{"compound": "bcc Ar", "space_group": "Im3̄m", "method": "HSE06+D3", "average volume per atom [Å³ per atom]": 44.3}
{"compound": "NaTbSe₂", "space_group": "R3̄m", "system": "+3% biaxial strain in the (11-20) plane", "method": "MACE-MPA-0 (machine-learned potential)", "average volume per atom [Å³ per atom]": 27.7}
{"compound": "Cu₂MoSe₄", "space_group": "Fmm2", "method": "r²SCAN+rVV10", "average volume per atom [Å³ per atom]": 23.3}
{"compound": "TaRhNi₄", "space_group": "F4̄3m", "method": "PET-OMat-S (machine-learned potential)", "average volume per atom [Å³ per atom]": 12.2}
{"compound": "SrAuO₂", "space_group": "C2/m", "system": "-1% uniaxial strain along [010]", "method": "MS-B86bl", "average volume per atom [Å³ per atom]": 16.3}
{"compound": "Mg₂CdY₃Cu₃", "space_group": "Amm2", "system": "-0.75% biaxial strain in the (001) plane", "method": "HISS", "average volume per atom [Å³ per atom]": 21.4}
{"compound": "ordered Cd₀.₅Hg₀.₅Se", "space_group": "P4/mmm", "method": "PET-MAD-S 1.6 (machine-learned potential)", "average volume per atom [Å³ per atom]": 23.5}
{"compound": "ZnAl2O4 spinel", "space_group": "Fd-3m", "method": "MACE-MPA-0 (machine-learned potential)", "average volume per atom [Å³ per atom]": 9.8, "expt.": "volume = 9.44 Å³/atom (diffraction)"}
{"compound": "AgCu", "space_group": "R3̄m", "system": "+0.75% uniaxial strain along [0001]", "method": "MEAM (force field)", "average volume per atom [Å³ per atom]": 14.7}
{"compound": "Gd2Mn2O7", "space_group": "C2/m", "system": "-1.2% uniaxial strain along [100]", "method": "PBEsol", "average volume per atom [Å³ per atom]": 14.4}
{"compound": "Ga₅AsSe₄", "space_group": "Immm", "method": "HSE06", "average volume per atom [Å³ per atom]": 20.0}
{"compound": "Ti₂Te", "space_group": "P6₃/mmc", "method": "PET-MAD-S 1.6 (machine-learned potential)", "average volume per atom [Å³ per atom]": 20.1}
{"compound": "AuCu₂Li", "space_group": "I4̄m2", "system": "+2.4% biaxial strain in the (110) plane", "method": "r2SCAN", "average volume per atom [Å³ per atom]": 13.6}
{"compound": "ScZn₃AlO₆", "space_group": "R3m", "system": "-2.25% biaxial strain in the (11-20) plane", "method": "rigid-ion Morse (force field)", "average volume per atom [Å³ per atom]": 10.8}
{"compound": "GeSi7C2", "space_group": "R3m", "method": "SevenNet-0 (machine-learned potential)", "average volume per atom [Å³ per atom]": 16.2}
{"compound": "VCu", "space_group": "P4/mmm", "method": "r2SCAN", "average volume per atom [Å³ per atom]": 12.3}
{"compound": "Sr₂CuSeO₆", "space_group": "I4/m", "method": "r2SCAN", "average volume per atom [Å³ per atom]": 11.7}
{"compound": "Ir₅Au", "space_group": "Cmmm", "method": "PBEsol", "average volume per atom [Å³ per atom]": 14.6}
{"compound": "Ti₅Co₄Pt", "space_group": "P4/mmm", "method": "PBEsol", "average volume per atom [Å³ per atom]": 13.2}
{"compound": "Na₃SeO₄F", "space_group": "I4/mcm", "method": "SevenNet-0 (machine-learned potential)", "average volume per atom [Å³ per atom]": 13.9}
{"compound": "Nb₂Co₃Cu", "space_group": "R3̄m", "system": "-2% biaxial strain in the (10-10) plane", "method": "SevenNet-0 (machine-learned potential)", "average volume per atom [Å³ per atom]": 12.7}
{"compound": "ordered GeS₀.₅Se₀.₅", "space_group": "Pmn2₁", "system": "+1.6% biaxial strain in the (010) plane", "method": "LDA", "remark": "doubtful: it relaxed to a cell whose proportions differ from the given one's by over 8%", "average volume per atom [Å³ per atom]": 20.6}
{"compound": "Cr₃FeCo₄", "space_group": "Fmm2", "method": "r2SCAN", "average volume per atom [Å³ per atom]": 10.3}
{"compound": "delafossite CuScO2", "space_group": "R-3m", "method": "B3LYP", "average volume per atom [Å³ per atom]": 13.1, "expt.": "volume = 12.75 Å³/atom (diffraction)"}
{"compound": "ScCrW₄", "space_group": "Cm", "system": "at 1.5 GPa", "method": "r²SCAN+rVV10", "average volume per atom [Å³ per atom]": 15.6}
{"compound": "Sc₂IrCo", "space_group": "P4/mmm", "method": "revTPSS", "average volume per atom [Å³ per atom]": 15.8}
{"compound": "Gd₂Pd₆In", "space_group": "P3̄m1", "method": "SOGGA", "average volume per atom [Å³ per atom]": 18.3}
{"compound": "Sc2CdS4", "space_group": "Fd-3m", "method": "r2SCAN", "average volume per atom [Å³ per atom]": 22.4}
{"compound": "γ-Ba₄Ta₂O₉", "space_group": "P6₃/m", "system": "-2.4% uniaxial strain along [1-100]", "method": "HSE06", "average volume per atom [Å³ per atom]": 17.5, "expt.": "unstrained Ba4Ta2O9 (P63/m): volume = 17.83 Å³/atom (diffraction)"}
{"compound": "Be2Zn5S7", "space_group": "R3m", "system": "+1% biaxial strain in the (0001) plane", "method": "r²SCAN+rVV10", "average volume per atom [Å³ per atom]": 18.2}
{"compound": "M'-LuTaO₄", "space_group": "P2/c", "system": "+2% biaxial strain in the (100) plane", "method": "r2SCAN", "average volume per atom [Å³ per atom]": 12.3, "expt.": "unstrained LuTaO4 (P2/c): volume = 11.92 Å³/atom (diffraction)"}
{"compound": "ZnMoO₄", "space_group": "I4₁/a", "method": "vdW-DF-cx", "average volume per atom [Å³ per atom]": 11.0, "expt.": "ZnMoO4 (P-1): volume = 14.27 Å³/atom (diffraction)"}